Simulation summary

compound & symmetry & system & functional & remark & result & measured \\
\hline
Na2SiSeO6 & R3, No. 146 & - & RPA@r²SCAN & - & formation enthalpy -1.8 eV atom⁻¹ & - \\
BaAl2SnO6 & R-3, No. 148 & - & r2SCAN & - & orientationally averaged electronic relative permittivity ε_r,∞ 2.992; static refractive index n(0) averaged over directions 1.730; extraordinary minus ordinary refractive index -0.035 & - \\
GeBi2Te4 & R-3m & -1.2% uniaxial strain along [1-100] & rVV10 & without LO-TO splitting & highest Γ-point phonon frequency 141 cm⁻¹ & unstrained GeBi2Te4 (R-3m): highest zone-centre phonon = 159.8 cm⁻¹ (single crystal, 4 K, Raman scattering) \\
CaMg2AsSb & P3m1 & - & HSE06 & - & calculated VBM–CBM gap 1.6 eV & - \\